{"formula": "trigonal EuAl2C2", "sg": "P-3m1", "xc": "r2SCAN+U", "E(trivalent) − E(divalent) [eV per ion]": 0.30, "divalent-to-trivalent volume collapse [%]": 4.9}
{"formula": "tetragonal antimony telluride (Sb2Te3)", "sg": "I4/m", "xc": "r2SCAN+D4", "cell volume per atom [Å3/atom]": 31.5, "expt.": "Sb2Te3 (R-3m): volume 31.97 Å³/atom (302 K, diffraction)"}
{"formula": "monoclinic ZnBeSi2O6", "sg": "C2", "xc": "r2SCAN", "total magnetic moment per atom [μ_B/atom]": 0.00}
{"formula": "tetragonal LiMn2AsN", "sg": "P4/mmm", "xc": "r2SCAN", "formation energy per atom [eV per atom]": -0.61}
{"formula": "half-Heusler TiPdSn", "case": "temperature: 300, doping: 20", "xc": "r2SCAN's bands with HSE06's correction to the gap (with spin-orbit coupling)", "theoretical band gap with SOC (negative for band overlap) [eV]": 0.71}
{"formula": "Sc3PtO", "sg": "Pm-3m", "xc": "PBE", "total magnetic moment per atom [μ_B/atom]": 0.00}
{"formula": "monoclinic Mn5Ga2Cl12", "sg": "Pm", "xc": "r2SCAN+U+rVV10", "remark": "the magnetic order is undecided", "maximum local magnetic moment [μ_B]": 4.51, "Js [T]": 0.62, "energetic preference for ferromagnetism over the lowest-lying alternative ordering [meV per magnetic atom]": -0.3}
{"formula": "monoclinic LiGeSiN3", "sg": "Cc", "xc": "PBE", "cell volume per atom [Å3/atom]": 10.6}